With DFT-PBE, we obtain for Nb₂O₈TiV in Immm, No. 71 a formation enthalpy of -2.63 eV/atom.

Calculations on Al₄Ni in R3̄m, No. 166 with DFT (LDA) (remark: doubtful: it includes the strain energy of another functional's geometry) yield a formation enthalpy of -0.17 eV/atom.

With DFT-PBEsol, we obtain for HfS₂Se₂Sn in Cm, No. 8 (remark: doubtful: it includes the strain energy of another functional's geometry) a formation enthalpy of -0.87 eV/atom.

With PET-MAD-S 1.6 (machine-learned potential), we obtain for CaMg₈Sr₃ in P3m1, No. 156 a formation enthalpy of -0.13 eV/atom.

With PET-MAD-S 1.6 (machine-learned potential), we obtain for LiNa₅ in P3̄m1, No. 164 a formation enthalpy of 0.02 eV/atom.

Calculations on Hf₂O₆Sn in C222, No. 21 with MACE-MPA-0+D3(BJ) (machine-learned potential) yield a formation enthalpy of -2.73 eV/atom.

Calculations on vulcanite (CuTe) in Pmmn with PBE+D3 yield a formation enthalpy of 0.01 eV/atom. In experiments on it, the formation enthalpy is -23.5 kJ/mol (give or take 0.016, at 298 K, from the electromotive force of cells).

With MACE-MPA-0 (machine-learned potential), we obtain for In₃O₆Sc in Cm, No. 8 a formation enthalpy of -2.15 eV/atom.

With DFT (LDA), we obtain for Al₂GaInSb₄ in Pm, No. 6 a formation enthalpy of -0.14 eV/atom.

With rSCAN, we obtain for Br₂Cl₆Li₆V in Fm3̄m, No. 225 (remark: doubtful: it includes the strain energy of another functional's geometry) a formation enthalpy of -1.93 eV/atom.

Calculations on CoNiSi₂ in Pmc2₁, No. 26 with MACE-MPA-0 (machine-learned potential) yield a formation enthalpy of -0.53 eV/atom.

Calculations on As₈MoNbTaW in Cm, No. 8 with PET-OMAD-S (machine-learned potential) yield a formation enthalpy of -0.39 eV/atom.

Calculations on C₄Si₃Sn in Cm, No. 8 with DFT-r2SCAN yield a formation enthalpy of 0.75 eV/atom.

With DFT-PBEsol, we obtain for B1 AlN a formation enthalpy of -1.35 eV/atom. Experimentally, AlN (hexagonal, P63mc) has a formation enthalpy of -318.6 kJ/mol.

With PET-OMat-S (machine-learned potential), we obtain for Si₂TaTi in R3̄m, No. 166 a formation enthalpy of -0.28 eV/atom.

With DFT-PBEsol, we obtain for WMoSi4 in C2/m (remark: doubtful: it includes the strain energy of another functional's geometry) a formation enthalpy of -0.52 eV/atom.

With MACE-MPA-0+D3(BJ) (machine-learned potential), we obtain for ClCuGaP in I2₁2₁2₁, No. 24 a formation enthalpy of -0.36 eV/atom.

Calculations on C₄PdPtRb₄ in C2/m, No. 12 with DFT-PBE yield a formation enthalpy of -0.08 eV/atom.

With LAK, we obtain for Al₃AsSb₂ in P3m1, No. 156 (remark: doubtful: it includes the strain energy of another functional's geometry) a formation enthalpy of -0.31 eV/atom.

Calculations on CHf₂N₂Ti in P3m1, No. 156 with DFT-PBE yield a formation enthalpy of -1.48 eV/atom.

Calculations on rock-salt FK with DFT-PBEsol yield a formation enthalpy of -2.75 eV/atom. In experiments on it, the formation enthalpy is -568.7 kJ/mol (298 K, thermochemical table).

With MACE-MPA-0+D3(BJ) (machine-learned potential), we obtain for a sheet of S₄Se₂W₃ in Cm, No. 8 (1L) a formation enthalpy of -0.72 eV/atom.

Calculations on Fe2CoNi in Cm with SevenNet-0 (machine-learned potential) yield a formation enthalpy of -0.06 eV/atom.

Calculations on BaO₆PbZr₂ in P4/mmm, No. 123 with revPBE yield a formation enthalpy of -2.70 eV/atom.

With DFT (LDA), we obtain for BrCd₂Cs₂I₅ in I4/mmm, No. 139 a formation enthalpy of -1.32 eV/atom.

With DFT-PBE, we obtain for Si5Ge4Sn in Imm2 a formation enthalpy of 0.06 eV/atom.

With DFT-PBEsol, we obtain for O₈PVY₂ in I4̄m2, No. 119 a formation enthalpy of -3.14 eV/atom.

Calculations on AlGaO₆Y₂ in R3̄, No. 148 with SevenNet-0 (machine-learned potential) yield a formation enthalpy of -3.00 eV/atom.

With DFT-PBE, we obtain for ScGaAlN3 in P3m1 (remark: doubtful: it includes the strain energy of another functional's geometry) a formation enthalpy of -1.08 eV/atom.

With DFT (LDA), we obtain for Pb₆S₂SeTe₃ in Cm, No. 8 (remark: doubtful: it includes the strain energy of another functional's geometry) a formation enthalpy of -0.42 eV/atom.

With DFT-r2SCAN, we obtain for AlGaNP in P3m1, No. 156 (remark: doubtful: it includes the strain energy of another functional's geometry) a formation enthalpy of -0.49 eV/atom.

Calculations on Al₅As₂N₃ in I4̄m2, No. 119 with vdW-DF (remark: doubtful: it includes the strain energy of another functional's geometry) yield a formation enthalpy of -0.90 eV/atom.